Calculated properties

At the r2SCAN level, B_N (next to 3 Hf and 3 Nb) in HfNbN2 in P-6m2 (1 in every 24 substituted) shows an a-axis lattice constant of 3.067 angstrom, a lattice parameter c of 16.48 angstrom, a ⟨d⟩ from the doped site to its 6 NNs of 2.243 angstrom and a change in average atomic volume of 0.646 %.
At the r2SCAN level, Zn_Li (3-fold site) in Li2TiTeO6 in R3 (1 in every 8 substituted) shows an a-axis lattice constant of 5.074 angstrom, a lattice parameter c of 13.49 angstrom, a ⟨d⟩ from the doped site to its 3 NNs of 1.970 angstrom and a change in average atomic volume of 1.780 %.
According to PBEsol, Pt substituting for Rh in LaMnRhGe2 in I-4m2 (1 in 6) has an a-axis lattice constant of 4.105 angstrom, a lattice parameter c of 10.70 angstrom, a ⟨d⟩ from the doped site to its 4 NNs of 2.496 angstrom and a change in average atomic volume of 0.379 %.
At the PBEsol level, Cr_Fe (site 2 of 3) in FeGa in R-3m (1 in every 13 substituted) (remark: doubtful) shows an a-axis lattice constant of 12.23 angstrom, a lattice parameter c of 7.606 angstrom, a ⟨d⟩ from the doped site to its 12 NNs of 2.545 angstrom and a change in average atomic volume of 0.177 %.
At the r2SCAN level, Zr_Zn in zinc(II) oxide (ZnO) (1 in every 18 substituted) shows an a-axis lattice constant of 3.283 angstrom, a lattice parameter c of 5.273 angstrom, a ⟨d⟩ from the doped site to its 4 NNs of 1.991 angstrom and a change in average atomic volume of 3.546 %.
According to HSE06, Sn2PO4Cl in Ama2 has an a-axis lattice constant of 13.61 angstrom, a b lattice parameter of 8.903 angstrom and a lattice parameter c of 4.841 angstrom. In the lab, Sn2PO4Cl (Ama2) shows a = 13.52, b = 8.673, c = 4.74 Å (diffraction, on the paper's own axes).
According to PBEsol, an ultrathin sheet of ZrBrCl has an a-axis lattice constant of 3.352 angstrom, a b lattice parameter of 6.272 angstrom and a vertical height h between the lowest and highest atoms of 3.744 angstrom.
At the r2SCAN level, Al_Sn in Ti3Sn in Pm-3m (1 in every 8 substituted) shows an a-axis lattice constant of 4.141 angstrom, a ⟨d⟩ from the doped site to its 12 NNs of 2.867 angstrom and a change in average atomic volume of -0.989 %.
At the PBEsol level, KEuSiS4 in P21/m shows an a-axis lattice constant of 6.583 angstrom, a b lattice parameter of 6.119 angstrom and a lattice parameter c of 8.759 angstrom.
According to HSE06, tetragonal BaTiO3 in P4mm has an a-axis lattice constant of 3.951 angstrom and a lattice parameter c of 4.132 angstrom. In experiments on it, a = 3.99, c = 4.04 Å (tetragonal perovskite).
According to r2SCAN, Ir_Ag in chalcopyrite silver aluminium sulfide (1 in every 10 substituted) has an a-axis lattice constant of 5.727 angstrom, a lattice parameter c of 10.18 angstrom, a ⟨d⟩ from the doped site to its 4 NNs of 2.349 angstrom and a change in average atomic volume of -1.698 %.
According to r2SCAN, In_Sn (6-fold site) in CaSn2 in R-3m (1 in every 16 substituted) has an a-axis lattice constant of 4.500 angstrom, a lattice parameter c of 31.56 angstrom, a ⟨d⟩ from the doped site to its 6 NNs of 3.020 angstrom and a change in average atomic volume of -0.274 %.